First-principles data

Ga2B3N5 in Cm, monoclinic, +1.5% biaxial (010) strain at constant perpendicular cell length by DFT-HSE06 → calculated band gap 4.11 eV
AgCa2LiCl6 in R3, rhombohedral, biaxially strained by +1% in the (0001) plane by r2SCANh → calculated band gap 5.07 eV
RuCrAs2 in Pmc21, on the lattice of RuCrP2 by DFT-r2SCAN → calculated band gap 0.00 eV
ZnMg5Se3Te3 in P3m1, trigonal, biaxially strained by +0.75% in the (11-20) plane by DFT-HSE06 → calculated band gap 2.44 eV
MnZnSnAgSe4 in C2, monoclinic, spin-parallel state by HISS → calculated band gap 0.00 eV
tin(II) telluride (SnTe) in Pnma, orthorhombic by LDA (VWN) (remark: doubtful: the gap is so narrow that the bands may be crossed or inverted) → calculated band gap 0.13 eV [lab value: SnTe (NaCl type, Fm-3m): band gap = 0.18 eV (300 K)]
AlSr2BaO4F in I4/mcm, tetragonal, biaxially strained by -0.8% in the (110) plane by DFT-HSE06 → calculated band gap 6.17 eV
Y2Cd3O6 in R3m, rhombohedral, same cell size and shape as Mg3Y2O6 by DFT-PBEsol → calculated band gap 0.80 eV
MoW3O12 in Pmmm, orthorhombic, biaxially strained by +1.6% in the (010) plane by HSE06@PBE → calculated band gap 1.90 eV
GaFe2La in P63/mmc, hexagonal, ferromagnetic by DFT-HSE06 → calculated band gap 0.00 eV
Pt2CuAl in P2/m, +1% uniaxial strain along [001] by v2-sregTM → calculated band gap 0.00 eV
Lu2YLa3O9 in P3m1, trigonal, +1.5% uniaxial strain parallel to [0001] by DFT-r2SCAN → calculated band gap 4.11 eV
post-perovskite magnesium metagermanate, biaxially strained by -0.5% in the (001) plane by DFT-HSE06 → calculated band gap 4.81 eV [lab value: unstrained MgGeO3 (Pbca): optical gap = 5.68 eV (polycrystal, 295 K, diffuse reflectance)]
C3H3N7S3 in P-1, triclinic, P = 4.5 GPa by optB86b-vdW → calculated band gap 0.39 eV
C6H4S4 in P-1, triclinic, P = 4 GPa by r2SCAN+D3(BJ) → calculated band gap 1.47 eV
SnZnAsP in I212121, orthorhombic, +2.4% uniaxial strain parallel to [100] by M06-SX → calculated band gap 1.21 eV
Sr2NaKCl6 in R3, rhombohedral, +0.75% uniaxial strain parallel to [11-20] by PBEsol+D3(BJ) → calculated band gap 5.39 eV
CuTiNS in R-3m, at 16 GPa by DFT-HSE06 → calculated band gap 0.68 eV
MoNb2HfC4 in C2/m, monoclinic by M06-SX → calculated band gap 0.00 eV
CuIr2Zr2 in C2/c, monoclinic, same cell size and shape as Zr2Co2Cu by DFT-HSE06 → calculated band gap 0.00 eV
Si5C in P2/m, -2.25% biaxial strain in the (001) plane, other dimensions held by DFT-r2SCAN → calculated band gap 0.00 eV
C13H10N4O5 in C2, monoclinic, biaxially strained by +3% in the (010) plane by HISS → calculated band gap 3.40 eV
C22H19NOSe in P1, triclinic, P = 3 GPa by PBEsol+D3 → calculated band gap 1.86 eV
27H-silicon carbide by DFT-r2SCAN → calculated band gap 2.33 eV [lab value: SiC (phase not stated): band gap = 2.3 eV (298 K, one of two polymorphs)]
Sn3La6N2 in I4/mmm, tetragonal by DFT-HSE06 → calculated band gap 0.00 eV
O2ClF in Cc, monoclinic by DD-RSH-CAM → calculated band gap 9.49 eV
HfBaSb2O8 in P-3m1, trigonal by DFT-r2SCAN → calculated band gap 3.10 eV
GaRhMn in Pnma, orthorhombic by DFT-r2SCAN (remark: not the ground state) → calculated band gap 0.00 eV
Nb3Co3Pt2 in Pmm2 by PBEsol+DMFT → calculated band gap 0.00 eV
Cs2Ca2H2Cl3F in C2/m by TM → calculated band gap 3.67 eV
V2AuScO7 in C2, monoclinic by DFT-HSE06 → calculated band gap 3.10 eV
tungsten(VI) oxide (WO3) in P-421m, tetragonal, -2.4% uniaxial deformation along [001], cell otherwise fixed by M06-SX → calculated band gap 3.17 eV [lab value: unstrained WO3 (P21/c): band gap = 2.7 eV]